First-principles data

[rMGGAC] La2CF2 (space group P-3m1): calculated band gap = 1.18 eV
[HSE06 hybrid DFT] MnRh2Al3 (space group P4/mmm), ε_biax = -1.5% in the (001) plane: calculated band gap = 0.00 eV
[revTPSS] MgLu2C2 (space group P-3m1): calculated band gap = 0.00 eV
[r²SCAN+SOC] LuVS4 (space group C2/c), on the lattice of LuNbS4 (remark: doubtful: the gap is so narrow that the bands may be crossed or inverted): calculated band gap = 0.09 eV
[HSE06 hybrid DFT] BaS3 (space group Aea2): calculated band gap = 2.19 eV [measured: BaS3 (P-421m): band gap = 2.51 eV (nanostructure, diffuse reflectance)]
[SCAN+rVV10] CsPbI3 (space group R-3c): calculated band gap = 1.78 eV
[r2SCAN meta-GGA] CsBiN (space group C2/m), ε_biax = +1% in the (010) plane: calculated band gap = 0.00 eV
[r²SCAN+SOC] In2Ga2NSb3 (space group P3m1), [11-20], [0001] shear strain component = +3.6%: calculated band gap = 0.00 eV
[sX-LDA] ZrIBr2 (space group Ama2): calculated band gap = 0.00 eV
[HSE06 hybrid DFT] Ba2HfTiRh2As4 (space group C222): calculated band gap = 0.00 eV
[HSE06 hybrid DFT] BaSr2ZrAl2O9 (space group P-3m1), -1% biaxial strain in the (0001) plane: calculated band gap = 0.00 eV
[TASK] InPO4 (space group Cmmm), [010], [100] shear strain component = +1.8%: calculated band gap = 2.92 eV [measured: unstrained InPO4 (orthorhombic, Cmcm): band gap = 4.5 eV]
[HSE06 hybrid DFT] Ca2LaNbO6 (space group R3), at 8 GPa: calculated band gap = 5.34 eV
[DD-RSH-CAM] ordered WSe0.25Te1.75 (space group Cm), -1.6% strain applied along the [001] axis: calculated band gap = 1.14 eV
[HSE06 hybrid DFT] Na2SiSeO6 (space group R3), ε_biax = +0.75% in the (11-20) plane: calculated band gap = 5.03 eV
[HSE12s+SOC] MgSc2Zr (space group P4/mmm): calculated band gap = 0.00 eV